First-principles data

orthorhombic Hf2ZrRuN4 (Pmmm) / PBE / V/N 11.4 A^3/atom
rutile SnO2 (P42/mnm) / revPBE / V/N 12.7 A^3/atom [measured: volume = 11.92 Å³/atom (diffraction)]
2H-AlCuO2 (P63/mmc) / PBEsol / V/N 9.9 A^3/atom [measured: volume = 9.99 Å³/atom (diffraction)]
NbTa (Pm-3m) / MACE-MPA-0 (machine-learned potential) / V/N 18.3 A^3/atom